DFT results

compound  space group  system  functional  result  experiment
palladium disulfide (PdS₂)  Pbca  +2% biaxial strain in the (001) plane  PBE+D3(BJ)  calculated band-gap energy 0.0 eV  unstrained PdS2 (Pbca): band gap 0.7 eV
ordered Al₀.₅Ga₀.₅P  P3m1  -  PET-MAD-S 1.6 (machine-learned potential)  volume 20 Å³/atom  -